Computed values

We ran SevenNet-l3i5 (machine-learned potential) on V₂InC [P6₃/mmc, hexagonal] ((0001)-plane biaxial strain: +3%) and found that its mean atomic volume is 13.9 A^3/atom. We ran B3LYP on Be3HgS2Te2 [R3m] and found that its calculated band gap is 1.99 eV. When Rb₂KAsF₆ [Fm3̄m, cubic] (+2.25% shear, axes [001] and [110]) is calculated with DFT (LDA), the calculated band gap is 4.32 eV. We ran PET-OMat-S (machine-learned potential) on alpha-NaS and found that its mean atomic volume is 22.9 A^3/atom. In experiments on NaS (R-3m), the volume is 26.23 Å³/atom (diffraction). We ran DFT-r2SCAN on ZnPtO3 [Cmcm] (at 2 GPa) and found that its mean atomic volume is 10.2 A^3/atom. We ran DFT-PBEsol on a two-dimensional structure of SnHgSeTe (biaxial strain ε∥ = +1.5%) and found that its average nearest-neighbor distance ⟨dNN⟩ is 2.769 angstrom, its distance between the outermost atomic planes is 4.900 angstrom, its d_min(Te–first shell) is 2.723 angstrom and its maximum first-shell Te–neighbour separation r_max is 2.723 angstrom. We ran revPBE on KNbS3 [R3m] and found that its electron effective mass m* is 0.50 m0. When Hf₂Zr₄CS₅ [P3m1, trigonal] is calculated with SevenNet-0 (machine-learned potential) (remark: doubtful: it relaxed to a cell whose proportions differ from the given one's by over 8%; without LO-TO splitting), the highest Γ-point phonon frequency is 479 cm⁻¹. We ran HSE06@PBE on Zn₂TeSe [P4̄m2, tetragonal] and found that its calculated band gap is 1.69 eV. Experimentally, ZnSe0.5Te0.5 (alloy, F-43m) has a band gap of 2.12 eV. We ran SevenNet-l3i5 (machine-learned potential) on Mg₃CdZn₂O₆ [P3m1, trigonal] (uniaxial [112̄0] strain of -0.5%) and found that its strain energy Es is 0.107 meV per atom and its uniaxial normal stress (compression negative) is -0.526 GPa. We ran DFT-PBEsol on BaSO3 [P21/m] and found that its mean distance d_avg of the 3 nearest atoms from the S site is 1.542 angstrom. When hexagonal GaP (uniaxial [11̄00] strain of +1%) is calculated with DFT-PBEsol (remark: without LO-TO splitting), the highest Γ-point phonon frequency is 365 cm⁻¹. When unstrained GaP (zinc blende, F-43m) is measured, the highest zone-centre phonon is 367.3 cm⁻¹ (300 K, Raman scattering). When PbCaRuO4 [I4mm] is calculated with DFT-PBEsol, the near-Fermi-level density of states (DOS, window half-width ≈ 0.2 eV) is 0.460 states/eV per atom. When MnFe₅ [P2/m, monoclinic] is calculated with DFT-PBEsol, the mean atomic volume is 10.8 A^3/atom. We ran PBE+U on Li4Co3NiO8 [R-3m] and found that its max. atomic spin moment ms is 1.480 Bohr magnetons. When ScAl3B2N6 [P3m1] is calculated with DFT-HSE06, the calculated band gap is 3.55 eV. When TiTaAl₂ [P4/mmm, tetragonal] is calculated with DFT-PBE, the cell length a is 2.837 angstrom, the c is 8.225 angstrom, the density is 7.092 g/cm^3 and the average nearest-neighbor distance ⟨dNN⟩ is 2.837 angstrom. We ran DFT (LDA) on a two-dimensional structure of Sc₂Te₃ and found that its electron affinity χ is 5.04 eV. We ran DFT-PBEsol on HgTe [P3₂21, trigonal] (-2.25% [11̄00] uniaxial strain, lateral dimensions fixed) and found that its average nearest-neighbor distance ⟨dNN⟩ is 2.743 angstrom, its d_min(Hg–first shell) is 2.741 angstrom and its maximum first-shell Hg–neighbour separation r_max is 3.088 angstrom. We ran PET-OMAD-S (machine-learned potential) on HfTiC₂ [P4/mmm, tetragonal] and found that its C44 is 131.4 GPa, its VRH Poisson's ratio is 0.235, its longitudinal sound velocity vl (polycrystalline) is 7.041 km s⁻¹, its polycrystalline transverse sound velocity is 4.144 km s⁻¹ and its elastic Debye temperature θD is 611.6 K. When CoPdAgIn [F4̄3m, cubic] (4 GPa) is calculated with DFT-PBEsol, the cell length a is 6.223 angstrom, the density is 10.69 g/cm^3 and the average nearest-neighbor distance ⟨dNN⟩ is 2.695 angstrom. When SiGeS4 [P21] is calculated with MACE-MPA-0 (machine-learned potential), the formation energy per atom is -0.39 eV/atom. We ran DFT-PBEsol on MgZnSc4O8 [F-43m] and found that its mean atomic volume is 11.8 A^3/atom. When Ba₂PbSnF₈ [P4mm, tetragonal] is calculated with LAK, the calculated band gap is 3.81 eV. When AgCu₄As₃S₄ [Pm, monoclinic] (2 GPa) is calculated with DFT-PBE, the cell length a is 5.360 angstrom, the b-axis length is 3.846 angstrom, the c is 11.38 angstrom, the density is 5.087 g/cm^3, the average nearest-neighbor distance ⟨dNN⟩ is 2.265 angstrom and the d_min(S–first shell) is 2.218 angstrom. When WTaCSi [R3m, rhombohedral] is calculated with DFT-PBE, the near-Fermi-level density of states (DOS, window half-width ≈ 0.2 eV) is 0.727 states/eV per atom and the Fermi-surface average of vF is 4.165 10⁵ m/s. We ran DFT-PBEsol on CaF2-type PtGa₂ and found that its B0 is 130 GPa. When FeB-type HfSi is calculated with DFT (LDA), the maximum first-shell Si–neighbour separation r_max is 2.852 angstrom. When PbZrO₃ [Amm2, orthorhombic] is calculated with DFT-r2SCAN, the formation energy per atom is -2.76 eV/atom. We ran DFT-PBEsol on aphthitalite (K₃NaS₂O₈) (5 GPa) and found that its mean atomic volume is 13.0 A^3/atom. In experiments on K3NaS2O8 (P-3m1) at ambient pressure, the volume is 14.59 Å³/atom (diffraction). We ran SCAN on CoZnOS [P3m1, trigonal] and found that its max. atomic spin moment ms is 2.618 Bohr magnetons. When Ba₂PbSnO₆ [P4/mmm, tetragonal] is calculated with vdW-DF2 (remark: doubtful), the near-Fermi-level density of states (DOS, window half-width ≈ 0.2 eV) is 0.271 states/eV per atom.